{"compound": "Sc5SiSe4", "space_group": "I4/m, No. 87", "method": "r2SCAN", "net magnetic moment μ [μ_B/atom]": 0.0}
{"compound": "spinel ZnCo2O4", "method": "r2SCAN", "incompressibility [GPa]": 230}
{"compound": "(01-15) Ti3Ru4Si surface", "space_group": "R-3m, No. 166", "method": "r2SCAN", "WF [eV]": 3.9}
{"compound": "tephroite (Mn2SiO4)", "method": "r²SCAN+U", "net magnetic moment μ [μ_B/atom]": 0.0}
{"compound": "AuCu3-type LaSn3", "method": "r²SCAN+rVV10", "net magnetic moment μ [μ_B/atom]": 0.0}
{"compound": "MgTaN2", "space_group": "I41/amd", "method": "r²SCAN, Reuss's bound at 300 K", "Reuss bulk modulus KR at 300 K (r2SCAN) [GPa]": 247.3}
{"compound": "La5Sb4S", "space_group": "I4/m, No. 87", "method": "r²SCAN+rVV10", "mass density [g/cm³]": 6.12, "energy relative to competing phases [meV per atom]": 22, "crystal binding energy relative to isolated atoms [eV per atom]": 5.23, "N(EF) [per eV per atom]": 0.26}
{"compound": "Hf2Se3", "space_group": "Cc, No. 9", "method": "r2SCAN", "square root of the Fermi-surface average of v_F² [10⁵ m/s]": 4.30, "plasma frequency along the a axis [eV]": 3.50, "plasma frequency ωp along b [eV]": 3.70, "plasma frequency along the c axis [eV]": 1.46}
{"compound": "D03 Fe3Ga", "experiment": "ordered moment 2.5 μB (for Fe)", "method": "OFR2", "maximum local magnetic moment [Bohr magnetons]": 2.42, "magnetization [T]": 1.61, "magnitude of the spin polarisation of the Fermi-level density of states [%]": 43, "E(lowest non-FM order) − E(FM) [meV per magnetic atom]": 60}
{"compound": "(2 0 1) Zr2TiN2 surface", "space_group": "C2/m, No. 12", "method": "r2SCAN", "surface energy γ [J m⁻²]": 2.0}
{"compound": "(2 1 0) ScPtGe surface", "space_group": "Pnma, No. 62", "method": "r²SCAN+rVV10", "WF [eV]": 4.0}
{"compound": "TiTaN", "space_group": "P3m1, No. 156", "method": "the bands' velocities (r²SCAN, with PBEsol's spin-orbit correction)", "plasma frequency (r2SCAN, with any SOC correction) [eV]": 3.21}